Simulation summary

- 3R-copper aluminum oxide: AM05 volume per atom 10.0 Å3/atom; vs experimental value: volume = 10.04 Å³/atom (diffraction)
- trigonal Al3 B1 N4 (P3m1, no. 156): HSE06@PBE calculated lowest direct band-gap energy E_dir 5.919 eV